Calculated properties

Within GGA-PBEsol, WSiO4 (I4_1md) (remark: without LO-TO splitting) is found to have a maximum zone-center phonon frequency (no LO-TO splitting) of 910 cm⁻¹.
Si2NbTa2C5 (Imm2) was studied in PET-OMAD-S (machine-learned potential) (remark: without LO-TO splitting), where its maximum zone-center phonon frequency (no LO-TO splitting) equals 743 cm⁻¹.
WS2 (P6_3/mmc) was studied in LDA (remark: without LO-TO splitting), where its maximum zone-center phonon frequency (no LO-TO splitting) equals 441 cm⁻¹. In experiments on it, the highest zone-centre phonon is 438.3 cm⁻¹ (powder, 300 K, infrared reflectance).
Within GGA-PBE, a two-dimensional (2D) nanosheet of InGaSSe (remark: without LO-TO splitting) is found to have a maximum zone-center phonon frequency (no LO-TO splitting) of 303 cm⁻¹.
cubic AlP was studied in PET-OMat-S (machine-learned potential) (remark: without LO-TO splitting), where its maximum zone-center phonon frequency (no LO-TO splitting) equals 428 cm⁻¹. As measured, AlP (F-43m) has a zone-centre TO phonon of 54.62 meV (zincblende, 300 K).
Pb3GeSe4 (P4/mmm) was studied in GFN1-xTB (tight binding) (remark: without LO-TO splitting), where its maximum zone-center phonon frequency (no LO-TO splitting) equals 182 cm⁻¹.
ScAl2GaO6 (R3) was studied in MACE-MPA-0 (machine-learned potential) (remark: without LO-TO splitting), where its maximum zone-center phonon frequency (no LO-TO splitting) equals 684 cm⁻¹.
cubic VFeSb was studied in SevenNet-l3i5 (machine-learned potential) (remark: without LO-TO splitting), where its maximum zone-center phonon frequency (no LO-TO splitting) equals 248 cm⁻¹.
In2Ga2N3Sb (P1) was studied in SevenNet-l3i5 (machine-learned potential) (remark: without LO-TO splitting), where its maximum zone-center phonon frequency (no LO-TO splitting) equals 549 cm⁻¹.
Within SevenNet-0 (machine-learned potential), B2 CoAl (Pm-3m) (at 15 GPa) (remark: without LO-TO splitting) is found to have a maximum zone-center phonon frequency (no LO-TO splitting) of 316 cm⁻¹.
In3GaSbP3 (R3m) (-1.5% biaxial strain in the (0001) plane, other dimensions held) was studied in LDA (remark: without LO-TO splitting), where its maximum zone-center phonon frequency (no LO-TO splitting) equals 327 cm⁻¹.
B2NP (R3m) (+1.5% (0001) biaxial strain, out-of-plane dimension fixed) was studied in GGA-PBE (remark: without LO-TO splitting), where its maximum zone-center phonon frequency (no LO-TO splitting) equals 953 cm⁻¹.
YSn3 (Fm-3m) was studied in r²SCAN (remark: without LO-TO splitting), where its maximum zone-center phonon frequency (no LO-TO splitting) equals 100 cm⁻¹.
NiB (P63/mmc) (+3% biaxial strain in the (0001) plane, other dimensions held) was studied in PET-OMat-S (machine-learned potential) (remark: without LO-TO splitting), where its maximum zone-center phonon frequency (no LO-TO splitting) equals 1102 cm⁻¹.
Ga2InP2As (Imm2) was studied in PET-OMat-S (machine-learned potential) (remark: without LO-TO splitting), where its maximum zone-center phonon frequency (no LO-TO splitting) equals 348 cm⁻¹.
Within r²SCAN, TaAl (Cmmm) (remark: without LO-TO splitting) is found to have a maximum zone-center phonon frequency (no LO-TO splitting) of 311 cm⁻¹.
Within PET-OMat-S+D3(BJ) (machine-learned potential), TaTi2VO8 (Cm) (remark: without LO-TO splitting) is found to have a maximum zone-center phonon frequency (no LO-TO splitting) of 874 cm⁻¹.
Within GGA-PBEsol, a two-dimensional (2D) nanosheet of ZrTe2I2 (remark: without LO-TO splitting) is found to have a maximum zone-center phonon frequency (no LO-TO splitting) of 233 cm⁻¹.
LiMgHBr2 (P2/m) was studied in MACE-MPA-0 (machine-learned potential) (remark: without LO-TO splitting), where its maximum zone-center phonon frequency (no LO-TO splitting) equals 1386 cm⁻¹.
TaCr2 (P6_3/mmc) (at 10 GPa) was studied in GGA-PBEsol (remark: without LO-TO splitting), where its maximum zone-center phonon frequency (no LO-TO splitting) equals 423 cm⁻¹.
Within MACE-MPA-0+D3(BJ) (machine-learned potential), B2NAs (P-4m2) (-0.5% biaxial strain in the (110) plane) (remark: doubtful: it relaxed to a cell whose proportions differ from the given one's by over 8%; without LO-TO splitting) is found to have a maximum zone-center phonon frequency (no LO-TO splitting) of 789 cm⁻¹.
Within PBE+D3(BJ), CdCl2 (Fm-3m) (remark: without LO-TO splitting) is found to have a maximum zone-center phonon frequency (no LO-TO splitting) of 200 cm⁻¹.
Within PET-OMat-S (machine-learned potential), ScAlP2 (R3m) (remark: without LO-TO splitting) is found to have a maximum zone-center phonon frequency (no LO-TO splitting) of 381 cm⁻¹.
Within GGA-PBE, a two-dimensional (2D) nanosheet of NbS2 (remark: without LO-TO splitting) is found to have a maximum zone-center phonon frequency (no LO-TO splitting) of 375 cm⁻¹.